First-principles data

Within GGA-PBEsol, Ag<sub>9</sub>Cu<sub>3</sub>Sn<sub>4</sub> [Pm, monoclinic] (ε<sub>biax</sub> = -1.5% in the (010) plane) is found to have a density of electronic states g(E) within roughly 0.4 eV on either side of the Fermi level of 0.242 states/eV per atom and a direction-averaged in-plane stress σ<sub>ip</sub> (positive for tension) of -2.397 GPa.
Within GGA-PBEsol, Mn<sub>2</sub>Au<sub>3</sub> [I4/mmm, tetragonal] (ε<sub>biax</sub> = +3% in the (001) plane) is found to have a unit cell dimension a of 3.412 Å, a c of 14.07 Å, a theoretical density of 14.21 g/cm3, an average nearest-neighbour interatomic distance of 2.748 Å, a shortest bond length from Mn to its first coordination sphere of 2.744 Å and a maximum first-shell Mn–neighbour separation r<sub>max</sub> of 3.412 Å.
BaY<sub>2</sub>Hg<sub>4</sub> [Immm, orthorhombic] was studied in HSE, where its density of electronic states g(E) within roughly 0.2 eV on either side of the Fermi level equals 0.595 states/eV per atom.
Li<sub>2</sub>HgGeS<sub>3</sub>Se [Cc, monoclinic] was studied in r²SCAN, where its E − E(Cm ordering) equals 9.014 meV atom⁻¹.
MgCd2SSe2 [Cm] was studied in PET-OMat-S+D3(BJ) (machine-learned potential), where its G<sub>H</sub> equals 14.84 GPa, its Young's modulus (Voigt–Reuss–Hill average) equals 40.69 GPa, its Poisson's ratio (Hill) equals 0.370, its polycrystalline P-wave velocity equals 3.964 km/s, its polycrystalline shear wave velocity equals 1.798 km/s and its Debye temperature from elastic wave velocities equals 202.5 K.
Within GGA-PBEsol, Cu3Au-type PtNi<sub>3</sub> (+1.5% [110] uniaxial strain) is found to have a density of electronic states g(E) within roughly 0.2 eV on either side of the Fermi level of 1.583 states/eV per atom, a mean Fermi speed of 2.610 10⁵ m/s, a DOS spin polarization near E<sub>F</sub> of -66.01 %, a highest spin magnetic moment among all atomic sites of 0.759 μ_B, an E(ε) − E(0) of 2.084 meV atom⁻¹ and a longitudinal stress in uniaxial tension (+) or compression (−) of 4.004 GPa.
CsCoC4O4 [I-4] (-0.5% biaxial strain in the (001) plane) was studied in r²SCAN, where its atomic volume equals 18.3 Å^3/atom.
Within LAK, Pb<sub>3</sub>SnSe<sub>4</sub> [C2/m, monoclinic] (remark: doubtful: it includes the strain energy of another functional's geometry) is found to have a heat of formation of -0.56 eV per atom.
ErSeI [Pmmn] was studied in rVV10 (remark: not the ground state; doubtful: the run may have ended in a false, metastable or unconverged electronic or spin state), where its unit cell dimension a equals 4.223 Å and its c equals 8.671 Å.
Within r2SCAN+D3(BJ), C<sub>4</sub>N<sub>5</sub>Se<sub>3</sub> [P-1, triclinic] (ε<sub>biax</sub> = +1% in the (001) plane) is found to have a unit cell dimension a of 4.317 Å, a b lattice parameter of 8.667 Å, a c of 10.08 Å, a theoretical density of 3.322 g/cm3, an average nearest-neighbour interatomic distance of 1.476 Å and a shortest bond length from C to its first coordination sphere of 1.317 Å.
Within DFT-LDA, Pb<sub>2</sub>MoO<sub>4</sub> [I4/mmm, tetragonal] is found to have a density of electronic states g(E) within roughly 0.2 eV on either side of the Fermi level of 0.397 states/eV per atom.
Ti<sub>2</sub>IrSi<sub>2</sub> [P4/mbm, tetragonal] was studied in GGA-PBEsol, where its lowest optical-branch frequency at the BZ center (negative for an imaginary mode) equals 82.61 cm⁻¹.
TaMoRu3Co3 [P-4m2] was studied in GGA-PBEsol, where its atomic volume equals 12.8 Å^3/atom.
Ge6SiO8 [F-43m] was studied in r²SCAN, where its computed lowest direct band-gap energy E<sub>dir</sub> equals 2.947 eV.
Within HSE, Zr<sub>4</sub>HfCrN<sub>6</sub> [C2/m, monoclinic] is found to have a density of electronic states g(E) within roughly 0.4 eV on either side of the Fermi level of 0.222 states/eV per atom, a DOS spin polarization near E<sub>F</sub> of -19.63 % and a highest spin magnetic moment among all atomic sites of 2.056 μ_B.
CaSn<sub>2</sub>Te<sub>3</sub> [P-3m1, trigonal] was studied in DFT-LDA, where its hole eff. mass (directional harmonic avg.) equals 0.101 m_0.
Within HSE, BaBiS3 [Pm-3m] is found to have a density of electronic states g(E) within roughly 0.2 eV on either side of the Fermi level of 0.222 states/eV per atom, a G<sub>H</sub> of 29.55 GPa, a Young's modulus (Voigt–Reuss–Hill average) of 75.50 GPa, an elastic stiffness constant C<sub>11</sub> of 111.9 GPa, an elastic stiffness constant C<sub>12</sub> of 28.93 GPa and an elastic stiffness constant C<sub>44</sub> of 23.49 GPa.
Ba3Ga2O6 [I4/mmm] (at 20 GPa) was studied in SevenNet-l3i5+D3(BJ) (machine-learned potential), where its atomic volume equals 13.6 Å^3/atom.
Within HSE, ZrCu<sub>4</sub>Zn [F-43m, cubic] (remark: without LO-TO splitting) is found to have a maximum zone-center phonon frequency (no LO-TO splitting) of 328 cm⁻¹.
SbF<sub>3</sub> [P6<sub>3</sub>/mmc, hexagonal] was studied in HSE (remark: doubtful: two programs disagree under PBEsol), where its index of refraction at 193 nm equals 2.128. In the lab, SbF3 (Ama2) shows a refractive index of 1.615 (powder, at 589 nm, middle principal value, grain immersion in white light).
Ca2LaTaO6 [R-3] was studied in SOGGA, where its lowest optical-branch frequency at the BZ center (negative for an imaginary mode) equals 117.5 cm⁻¹.
Within r²SCAN, CsRbIrCl4Br2 [I-4m2] (+3.6% biaxial strain in the (001) plane) is found to have a net spin moment of 0.11 Bohr magnetons per atom.
Sr<sub>2</sub>Ga<sub>2</sub>Bi [Cmmm, orthorhombic] (ε<sub>biax</sub> = +1% in the (001) plane) was studied in HSE, where its atomic volume equals 29.9 Å^3/atom.
In4B2As5Sb [P3m1] was studied in r²SCAN, where its B<sub>0</sub> equals 63 GPa.
ordered TiS<sub>1.5</sub>Te<sub>0.5</sub> [P3m1, trigonal] was studied in vdW-DF3-opt2, where its density of electronic states g(E) within roughly 0.2 eV on either side of the Fermi level equals 0.368 states/eV per atom.
Within GGA-PBEsol, Ni<sub>2</sub>AuSn<sub>4</sub> [R-3m, rhombohedral] (+3.6% (11-20) biaxial strain, out-of-plane dimension fixed) is found to have a computed energy gap of 0.00 eV.
ordered Mn<sub>3</sub>Si<sub>0.5</sub>Ge<sub>0.5</sub>C [I-42m, tetragonal] (ε<sub>biax</sub> = +3% in the (001) plane) was studied in r²SCAN, where its atomic volume equals 12.0 Å^3/atom.
Within HSE, Si<sub>2</sub>CO<sub>6</sub> [C2, monoclinic] (ε<sub>biax</sub> = +1.5% in the (001) plane) is found to have a computed lowest direct band-gap energy E<sub>dir</sub> of 8.215 eV.
La<sub>2</sub>NiO<sub>4</sub> [I4/mmm, tetragonal] (ε<sub>biax</sub> = -1% in the (001) plane) was studied in GGA-PBEsol, where its density of electronic states g(E) within roughly 0.2 eV on either side of the Fermi level equals 0.277 states/eV per atom, its DOS spin polarization near E<sub>F</sub> equals -63.41 % and its highest spin magnetic moment among all atomic sites equals 0.274 μ_B. Measurements on unstrained La2NiO4 (P42/ncm) find an ordered moment of 1.7 μB (for Ni, roughly).
Ag<sub>2</sub>MnGeS<sub>4</sub> [I-4, tetragonal] (uud state) was studied in OFR2, where its highest spin magnetic moment among all atomic sites equals 4.163 μ_B and its energy difference ΔE with respect to the FM-initialised solution equals -12.32 meV per Mn atom.
Within HSE, Hf<sub>2</sub>Ti<sub>2</sub>MoIr<sub>3</sub> [I-4m2, tetragonal] (remark: doubtful: it includes the strain energy of another functional's geometry) is found to have a heat of formation of -0.93 eV per atom.
Within HSE, Cu<sub>2</sub>CrSiSe<sub>4</sub> [Pmn2<sub>1</sub>, orthorhombic] (+3.6% (100) biaxial strain, out-of-plane dimension fixed) is found to have a highest spin magnetic moment among all atomic sites of 3.728 μ_B.